Computed values

* orthorhombic CaHfO$_{3}$ (No. 62): r²SCAN computed band gap 5.04 eV
* C$_{20}$H$_{18}$OS (No. 4): HSE computed band gap 3.51 eV
* La2MgFeO6 (C2/m): HSE computed band gap 2.31 eV
* Sc$_{2}$Ni$_{2}$Cu (No. 71): r²SCAN computed band gap 0.00 eV
* Na$_{2}$UPu$_{2}$Se$_{6}$ (No. 12): HSE computed band gap 1.81 eV
* Sc$_{3}$RuRh$_{2}$Ga$_{3}$ (No. 189): r²SCAN computed band gap 0.00 eV
* Cs$_{2}$TcI$_{4}$Br$_{2}$ (No. 12): r²SCAN+rVV10 computed band gap 1.20 eV
* Fe<sub>2</sub>SrCsBr<sub>8</sub> (No. 2): r²SCAN+U+rVV10 computed band gap 0.64 eV
* C36H28CuN2O2 (P-1): HSE computed band gap 2.80 eV
* Ca3As2 (P-3m1): HSE computed band gap 1.80 eV
* CsAgPSe$_{3}$ (No. 14): HSE computed band gap 2.41 eV [observed: band gap = 2.55 eV (powder, 295 K, diffuse reflectance)]
* La$_{2}$RhP (No. 38): r²SCAN computed band gap 0.00 eV
* AsS$_{2}$ (No. 2): HSE computed band gap 2.32 eV
* MgFeAlCr$_{3}$O$_{8}$ (No. 1): HSE computed band gap 3.25 eV
* Cu$_{3}$P$_{2}$Se$_{8}$ (No. 164): r²SCAN+rVV10 computed band gap 0.18 eV
* LaCuO3 (Pnma): r²SCAN computed band gap 0.35 eV